Calculated properties

Calculations on rhombohedral Ga5Al2P4Sb3 [R3m] with DFT (r2SCAN) yield a lattice parameter a of 4.071 angstrom, a c of 70.14 angstrom, a ρ of 4.414 g/cm³, an average nearest-neighbor distance of 2.435 angstrom, a smallest first-neighbour distance of antimony of 2.569 angstrom and a maximum first-shell Sb–neighbour separation r_max of 2.656 angstrom.

Calculations on orthorhombic Ti5In [Cmmm] (+1.5% [010] uniaxial strain) with DFT (r2SCAN) yield a lattice parameter a of 4.130 angstrom, a cell parameter along the b axis of 12.73 angstrom, a c of 4.077 angstrom, a ρ of 5.486 g/cm³, an average nearest-neighbor distance of 2.867 angstrom and a smallest first-neighbour distance of indium of 2.902 angstrom.

With DFT (r2SCAN), we obtain for orthorhombic Tl3GaAlSb5 [Imm2] (under biaxial strain of +1.6% in the (010) plane) a lattice parameter a of 4.637 angstrom, a cell parameter along the b axis of 4.515 angstrom, a c of 33.05 angstrom, a ρ of 6.329 g/cm³, an average nearest-neighbor distance of 2.786 angstrom and a smallest first-neighbour distance of gallium of 2.712 angstrom.

Calculations on orthorhombic Zr8Co3Cu [C222] (under biaxial strain of -1% in the (010) plane) with DFT (r2SCAN) yield a lattice parameter a of 5.347 angstrom, a cell parameter along the b axis of 9.225 angstrom, a c of 8.900 angstrom, a ρ of 7.339 g/cm³, an average nearest-neighbor distance of 2.689 angstrom and a smallest first-neighbour distance of zirconium of 2.641 angstrom.

With DFT (r2SCAN), we obtain for Hf2Ti2NbN5 [R-3m] (+1.2% biaxial strain in the (0001) plane) a lattice parameter a of 3.154 angstrom, a c of 37.61 angstrom, a ρ of 9.469 g/cm³, an average nearest-neighbor distance of 2.194 angstrom, a smallest first-neighbour distance of nitrogen of 2.138 angstrom and a maximum first-shell N–neighbour separation r_max of 2.261 angstrom.

With DFT (r2SCAN), we obtain for orthorhombic Sc8BiSbTe6 [Fmm2] (+2% [010] uniaxial strain) a lattice parameter a of 8.347 angstrom, a cell parameter along the b axis of 13.88 angstrom, a c of 14.45 angstrom, a ρ of 5.774 g/cm³, an average nearest-neighbor distance of 2.945 angstrom and a smallest first-neighbour distance of bismuth of 2.975 angstrom.

With hybrid DFT (HSE06), we obtain for BeGa2Te4 [I-4] (+2% biaxial strain in the (001) plane) a lattice parameter a of 5.956 angstrom, a c of 11.59 angstrom, a ρ of 5.324 g/cm³, an average nearest-neighbor distance of 2.531 angstrom, a smallest first-neighbour distance of gallium of 2.638 angstrom and a maximum first-shell Ga–neighbour separation r_max of 2.661 angstrom.

As measured, unstrained Zr3GeO8 (I-42m) has a = 5.005, c = 10.452 Å (diffraction). Calculations on tetragonal Zr3GeO8 [I-42m] (-0.8% [001] uniaxial strain) with hybrid DFT (HSE06) yield a lattice parameter a of 5.011 angstrom, a c of 10.37 angstrom, a ρ of 6.048 g/cm³, an average nearest-neighbor distance of 1.939 angstrom, a smallest first-neighbour distance of zirconium of 2.043 angstrom and a maximum first-shell Zr–neighbour separation r_max of 2.237 angstrom.

With DFT (r2SCAN), we obtain for LuNiGa5 [P4/mmm] (+3% biaxial strain in the (001) plane) a lattice parameter a of 4.312 angstrom, a c of 6.499 angstrom, a ρ of 8.000 g/cm³, an average nearest-neighbor distance of 2.625 angstrom, a smallest first-neighbour distance of nickel of 2.507 angstrom and a maximum first-shell Ni–neighbour separation r_max of 2.507 angstrom.

Calculations on orthorhombic MgHgTe2 [Pmn21] (-1.5% [010] uniaxial strain) with hybrid DFT (HSE06) yield a lattice parameter a of 4.618 angstrom, a cell parameter along the b axis of 9.041 angstrom, a c of 6.575 angstrom, a ρ of 5.807 g/cm³, an average nearest-neighbor distance of 2.800 angstrom and a smallest first-neighbour distance of mercury of 2.829 angstrom.

Calculations on KYHfTiO6 [F-43m] (at 8 GPa) with hybrid DFT (HSE06) yield a lattice parameter a of 7.832 angstrom, a ρ of 6.227 g/cm³, an average nearest-neighbor distance of 2.087 angstrom, a smallest first-neighbour distance of oxygen of 1.902 angstrom, a maximum first-shell O–neighbour separation r_max of 2.014 angstrom and a relative volume variation of -3.765 %.

With r2SCAN+rVV10, we obtain for Al3B5N6Sb2 [Pm] a lattice parameter a of 5.022 angstrom, a cell parameter along the b axis of 6.200 angstrom, a c of 6.755 angstrom, a ρ of 3.652 g/cm³, an average nearest-neighbor distance of 1.579 angstrom and a conventional unit cell angle β of 90.98 degrees.